Calculated properties

DFT-LDA predicts that the (010) surface of TiVCo2Si2 (P21/m) (7.2 Å film) has an E_vac − E_F of 4.8 eV.

DFT-LDA predicts that the (0001) face of LiHg3 (P6_3/mmc) (thickness t = 7.1 Å) has an E_vac − E_F of 4.4 eV.

DFT (PBE) gives the (110) face of ordered Hf0.5Ti0.5GeSi (F222) (thickness t = 8.6 Å) an E_vac − E_F of 4.1 eV.

rev-vdW-DF2 predicts that the (100) surface of YRu2Si2 (I4/mmm) (8.3 Å film) has an E_vac − E_F of 4.6 eV.

DFT (PBEsol) predicts that the (010) face of NbMn (Cmmm) (thickness t = 6.7 Å) has an E_vac − E_F of 4.4 eV.

DFT (PBEsol) gives a thin (001)-oriented layer of CoSi (≈9-Å-thick layer) an E_vac − E_F of 4.6 eV.

When LaFeSi (P4/nmm) is measured, the work function is 3.2 eV (powder). DFT (PBEsol) gives the (100) face of LaFeSi (P4/nmm) (thickness t = 10.1 Å) an E_vac − E_F of 3.2 eV.

hybrid DFT (HSE06) gives the (110) face of NbP (I4_1md) (thickness t = 3.5 Å) an E_vac − E_F of 4.2 eV.